Calculated properties

formula, space group, case, functional, remark, result, measured
Cu4Ni2Sn3Sb3, R32, -, r2SCAN, -, cell length a 7.076 Å; unit-cell parameter c 15.10 Å; volumetric mass density 8.314 g/cc; mean nearest-neighbor separation 2.560 Å; minimum distance from Sn to its nearest neighbors 2.653 Å; distance from Sn to its farthest first-shell neighbor 2.715 Å, -
In5P2As3, Cm, at a pressure of 3 GPa, HSE06, -, cell length a 13.93 Å; unit-cell parameter b 4.201 Å; unit-cell parameter c 10.28 Å; volumetric mass density 5.463 g/cc; mean nearest-neighbor separation 2.547 Å; minimum distance from In to its nearest neighbors 2.524 Å, -
β-GaS, -, -, HSE06+D3, -, cell length a 3.584 Å; unit-cell parameter c 15.80 Å; volumetric mass density 3.846 g/cc; mean nearest-neighbor separation 2.327 Å, "a = 3.585 Å (GaS type), density = 3.86 g/cm³ (hexagonal (lamellar))"
Bi2Ag3K3, R-3m, -, r2SCAN, -, cell length a 6.198 Å; unit-cell parameter c 23.17 Å; volumetric mass density 5.552 g/cc; mean nearest-neighbor separation 3.147 Å; mean interatomic distance between bismuth and its 3 nearest neighbouring atoms 2.810 Å, -
GeSc2STe3, R3m, biaxially strained by +1% in the (0001) plane, r2SCAN+rVV10, -, cell length a 3.973 Å; unit-cell parameter c 40.73 Å; volumetric mass density 5.164 g/cc; mean nearest-neighbor separation 2.771 Å; minimum distance from Sc to its nearest neighbors 2.735 Å; distance from Sc to its farthest first-shell neighbor 2.855 Å, -
Na2CdSTe, Cm, -, r2SCAN, -, cell length a 7.955 Å; unit-cell parameter b 4.594 Å; unit-cell parameter c 7.214 Å; volumetric mass density 4.006 g/cc; mean nearest-neighbor separation 2.739 Å; mean interatomic distance between tellurium and its 7 nearest neighbouring atoms 3.138 Å, -
Mn2Y2CSi2, C2/m, at a pressure of 1.5 GPa, r2SCAN, -, cell length a 10.55 Å; unit-cell parameter b 3.827 Å; unit-cell parameter c 6.884 Å; volumetric mass density 5.357 g/cc; mean nearest-neighbor separation 2.198 Å; mean first-shell distance at the Mn site 1.846 Å, -
MoPt3, Pmmn, +0.8% biaxial strain in the (100) plane, r2SCAN, -, cell length a 4.538 Å; unit-cell parameter b 5.525 Å; unit-cell parameter c 4.894 Å; volumetric mass density 18.44 g/cc; mean nearest-neighbor separation 2.734 Å; minimum distance from Pt to its nearest neighbors 2.724 Å, -
GeBi4STe6, P-3m1, -, r2SCAN+rVV10, -, cell length a 4.302 Å; unit-cell parameter c 24.07 Å; volumetric mass density 7.344 g/cc; mean nearest-neighbor separation 3.021 Å, -
Ti3MoIr2, Cmmm, -1% biaxial strain in the (001) plane, r2SCAN, -, cell length a 4.355 Å; unit-cell parameter b 13.02 Å; unit-cell parameter c 3.139 Å; volumetric mass density 11.64 g/cc; mean nearest-neighbor separation 2.665 Å; minimum distance from Ti to its nearest neighbors 2.646 Å, -
PbLaSbO6, P312, at a pressure of 10 GPa, r2SCAN, -, cell length a 5.407 Å; unit-cell parameter c 4.936 Å; volumetric mass density 7.492 g/cc; mean nearest-neighbor separation 2.038 Å; minimum distance from Pb to its nearest neighbors 2.139 Å; distance from Pb to its farthest first-shell neighbor 2.139 Å, -
In3GaAlP5, Cm, at 4 GPa, HSE06, -, cell length a 13.22 Å; unit-cell parameter b 3.977 Å; unit-cell parameter c 9.766 Å; volumetric mass density 4.427 g/cc; mean nearest-neighbor separation 2.385 Å, -
NiCoIr2, C2/m, -0.75% axial strain in the [100] direction, r2SCAN, -, cell length a 8.459 Å; unit-cell parameter b 2.650 Å; unit-cell parameter c 4.620 Å; volumetric mass density 16.35 g/cc; mean nearest-neighbor separation 2.573 Å; minimum distance from Ir to its nearest neighbors 2.569 Å, -
Mg2HgZnTe4, Pmm2, -0.8% biaxial strain in the (100) plane, r2SCAN, -, cell length a 4.558 Å; unit-cell parameter b 8.998 Å; unit-cell parameter c 6.343 Å; volumetric mass density 5.265 g/cc; mean nearest-neighbor separation 2.722 Å; minimum distance from Mg to its nearest neighbors 2.768 Å, -
SnZnMgO4, Imma, -, r2SCAN, -, cell length a 6.007 Å; unit-cell parameter b 6.220 Å; unit-cell parameter c 8.586 Å; volumetric mass density 5.639 g/cc; mean nearest-neighbor separation 2.015 Å, -
AlScN2, P-4m2, at a pressure of 4.5 GPa, PBEsol, -, cell length a 3.226 Å; unit-cell parameter c 4.613 Å; volumetric mass density 3.458 g/cc; mean nearest-neighbor separation 1.950 Å; minimum distance from Al to its nearest neighbors 1.915 Å; distance from Al to its farthest first-shell neighbor 1.915 Å, -
Hf4IrAu, P4/mmm, +1% uniaxial strain along [001], r2SCAN, -, cell length a 3.231 Å; unit-cell parameter c 11.24 Å; volumetric mass density 15.60 g/cc; mean nearest-neighbor separation 2.900 Å; minimum distance from Au to its nearest neighbors 2.966 Å; distance from Au to its farthest first-shell neighbor 3.231 Å, -
V2Ca2O7, P-1, -, r2SCAN, -, cell length a 6.662 Å; unit-cell parameter b 6.942 Å; unit-cell parameter c 7.023 Å; volumetric mass density 3.378 g/cc; mean nearest-neighbor separation 1.819 Å; minimum distance from O to its nearest neighbors 1.654 Å, "a = 6.667, b = 6.92, c = 7.016 Å (X-ray diffraction, on the paper's own axes)"
Bi2TbLi3, P-3m1, -, PBEsol, -, cell length a 4.625 Å; unit-cell parameter c 7.201 Å; volumetric mass density 7.441 g/cc; mean nearest-neighbor separation 2.862 Å, "a = 4.617, c = 7.309 Å (200 K, diffraction)"
AlAuS2, R-3m, biaxially strained by +1% in the (0001) plane, r2SCAN, -, cell length a 3.572 Å; unit-cell parameter c 21.35 Å; volumetric mass density 6.083 g/cc; mean nearest-neighbor separation 2.327 Å; minimum distance from Al to its nearest neighbors 2.417 Å; distance from Al to its farthest first-shell neighbor 2.417 Å, -
InCd2AgS4, I-42m, at a pressure of 1.5 GPa, HSE06, -, cell length a 5.857 Å; unit-cell parameter c 11.45 Å; volumetric mass density 4.867 g/cc; mean nearest-neighbor separation 2.488 Å; minimum distance from Ag to its nearest neighbors 2.555 Å; distance from Ag to its farthest first-shell neighbor 2.555 Å, -
YK2O6I, Fm-3m, -, HSE06, -, cell length a 8.215 Å; volumetric mass density 4.673 g/cc; mean nearest-neighbor separation 2.114 Å; minimum distance from Y to its nearest neighbors 2.238 Å; distance from Y to its farthest first-shell neighbor 2.238 Å, -
Mo2VTiO6, R3, -, r2SCAN, doubtful, cell length a 5.022 Å; unit-cell parameter c 14.74 Å; volumetric mass density 5.983 g/cc; mean nearest-neighbor separation 2.018 Å; minimum distance from O to its nearest neighbors 1.966 Å; distance from O to its farthest first-shell neighbor 2.109 Å, -
PbSi3C3Sn, Pm, +1% biaxial strain in the (001) plane, r2SCAN, -, cell length a 6.229 Å; unit-cell parameter b 3.255 Å; unit-cell parameter c 6.401 Å; volumetric mass density 5.709 g/cc; mean nearest-neighbor separation 1.995 Å; minimum distance from Sn to its nearest neighbors 2.250 Å, -
InB3As4, R3m, at a pressure of 10 GPa, r2SCAN, -, cell length a 3.240 Å; unit-cell parameter c 40.16 Å; volumetric mass density 6.098 g/cc; mean nearest-neighbor separation 2.085 Å; average In-site bond length (4 nearest neighbors) 3.029 Å, -
Bi3Ca2, C2/m, -, PBEsol, -, cell length a 9.047 Å; unit-cell parameter b 9.002 Å; unit-cell parameter c 4.379 Å; volumetric mass density 7.498 g/cc; mean nearest-neighbor separation 3.249 Å; mean interatomic distance between calcium and its 8 nearest neighbouring atoms 3.377 Å, -
RuTiO3, R-3, -, r2SCAN, -, cell length a 5.265 Å; unit-cell parameter c 12.98 Å; volumetric mass density 6.297 g/cc; mean nearest-neighbor separation 1.991 Å, -
orthorhombic HCl, -, at a pressure of 1 GPa, HSE06+D3, -, cell length a 5.788 Å; unit-cell parameter b 4.797 Å; unit-cell parameter c 5.155 Å; volumetric mass density 1.692 g/cc; mean nearest-neighbor separation 1.295 Å; mean first-shell distance at the Cl site 1.295 Å, "HCl (Cmc21): a = 5.825, b = 5.053, c = 5.373 Å (diffraction, on the paper's own axes); HCl (solid, Cmc21) at ambient pressure: density = 1.56 g/cm³ (corrected to 0 K)"
Al2InScN4, R-3m, biaxially strained by -2.4% in the (0001) plane, r2SCAN, -, cell length a 2.984 Å; unit-cell parameter c 30.33 Å; volumetric mass density 5.746 g/cc; mean nearest-neighbor separation 2.096 Å; minimum distance from In to its nearest neighbors 2.263 Å; distance from In to its farthest first-shell neighbor 2.263 Å, -
AgBaSb, I4_1md, -, r2SCAN, -, cell length a 4.797 Å; unit-cell parameter c 16.75 Å; volumetric mass density 6.323 g/cc; mean nearest-neighbor separation 3.072 Å; mean interatomic distance between silver and its 3 nearest neighbouring atoms 2.781 Å, -
AlGa3As4, Pm, -, r2SCAN, -, cell length a 6.588 Å; unit-cell parameter b 3.999 Å; unit-cell parameter c 6.921 Å; volumetric mass density 4.880 g/cc; mean nearest-neighbor separation 2.452 Å; angle β between the conventional lattice vectors a and c 90.02 °, -
Pt2NbTa, C2/m, biaxially strained by +0.8% in the (001) plane, r2SCAN, -, cell length a 9.339 Å; unit-cell parameter b 5.622 Å; unit-cell parameter c 6.829 Å; volumetric mass density 16.84 g/cc; mean nearest-neighbor separation 2.801 Å; minimum distance from Pt to its nearest neighbors 2.796 Å, -